Calculated properties

wurtzite GaP (space group P63mc) | DFT (PBE) | lattice parameter along the a axis 3.880 Å | lattice parameter c 6.394 Å | density 4.012 g/cm3 | mean distance to the closest neighbouring atom 2.381 Å | shortest bond length from P to its first coordination sphere 2.381 Å | distance from P to its farthest first-shell neighbor 2.392 Å [measured: GaP (P63mc): a = 3.842, c = 6.335 Å (nanostructure, synchrotron X-ray diffraction); GaP (cubic -43m, F-43m): density 4130 kg/m³]
Rb2Mn2FeO4 (space group C2/c) | PBE+U | lattice parameter along the a axis 15.36 Å | cell length b 6.840 Å | lattice parameter c 5.971 Å | β angle of the conventional unit cell 102.5 °
rock-salt BaS (space group Fm-3m) | DFT (PBEsol) | lattice parameter along the a axis 6.349 Å | density 4.396 g/cm3 | mean distance to the closest neighbouring atom 3.175 Å | shortest bond length from S to its first coordination sphere 3.175 Å | distance from S to its farthest first-shell neighbor 3.175 Å [measured: a = 6.386 Å (powder, XRD), density 4.25 g/cm³ (given as specific gravity)]
VPt2Ni (space group P21/m) | DFT (PBE) | lattice parameter along the a axis 4.698 Å | cell length b 5.395 Å | lattice parameter c 8.878 Å | β angle of the conventional unit cell 100.7 °
Mo2 Ni9 Ti1 (space group R3m), ε_[0001] = +1%, uniaxial | DFT (PBEsol) | lattice parameter along the a axis 5.004 Å | lattice parameter c 19.06 Å | density 9.257 g/cm3 | mean distance to the closest neighbouring atom 2.483 Å | shortest bond length from Ni to its first coordination sphere 2.452 Å | distance from Ni to its farthest first-shell neighbor 2.655 Å
ordered In0.5Al0.5N (space group R-3m), biaxial ε∥ = +1%, (0001) plane | DFT (PBEsol) | lattice parameter along the a axis 3.106 Å | lattice parameter c 15.21 Å | density 6.656 g/cm3 | mean distance to the closest neighbouring atom 2.152 Å | shortest bond length from N to its first coordination sphere 2.104 Å | distance from N to its farthest first-shell neighbor 2.297 Å
Mo1 S4 V1 (space group P-6m2), biaxial ε∥ = -1.6%, (0001) plane | PBE+D3(BJ) | lattice parameter along the a axis 3.094 Å | lattice parameter c 11.89 Å | density 4.633 g/cm3 | mean distance to the closest neighbouring atom 2.358 Å | shortest bond length from S to its first coordination sphere 2.329 Å | distance from S to its farthest first-shell neighbor 2.387 Å
ordered MgBr1.5I0.5 (space group P3m1), ε_[11-20] = -1.5%, uniaxial | PBE+D3(BJ) | lattice parameter along the a axis 3.900 Å | lattice parameter c 12.82 Å | density 4.123 g/cm3 | mean distance to the closest neighbouring atom 2.708 Å | shortest bond length from I to its first coordination sphere 2.849 Å | distance from I to its farthest first-shell neighbor 2.864 Å
ordered Sn0.75Ge0.25 (space group P-4m2), biaxial ε∥ = -0.8%, (001) plane | DFT (PBE) | lattice parameter along the a axis 4.514 Å | lattice parameter c 6.496 Å | density 5.379 g/cm3 | mean distance to the closest neighbouring atom 2.751 Å | shortest bond length from Sn to its first coordination sphere 2.721 Å | distance from Sn to its farthest first-shell neighbor 2.842 Å
Ge1 Hg2 O5 Sn1 (space group P3m1) | r2SCAN+D3(BJ) | lattice parameter along the a axis 3.054 Å | lattice parameter c 16.17 Å | density 8.549 g/cm3 | mean distance to the closest neighbouring atom 2.148 Å | shortest bond length from O to its first coordination sphere 1.976 Å | distance from O to its farthest first-shell neighbor 2.415 Å
Ga2AlP3 (space group Cc), +2.25% uniaxial strain along [001] | DFT (PBEsol) | lattice parameter along the a axis 6.685 Å | cell length b 11.48 Å | lattice parameter c 6.823 Å | density 3.509 g/cm3 | mean distance to the closest neighbouring atom 2.360 Å | shortest bond length from P to its first coordination sphere 2.359 Å
Al1 La2 O6 Ru1 (space group P4/mmm) | DFT-LDA | lattice parameter along the a axis 3.824 Å | lattice parameter c 7.634 Å | density 7.464 g/cm3 | mean distance to the closest neighbouring atom 2.042 Å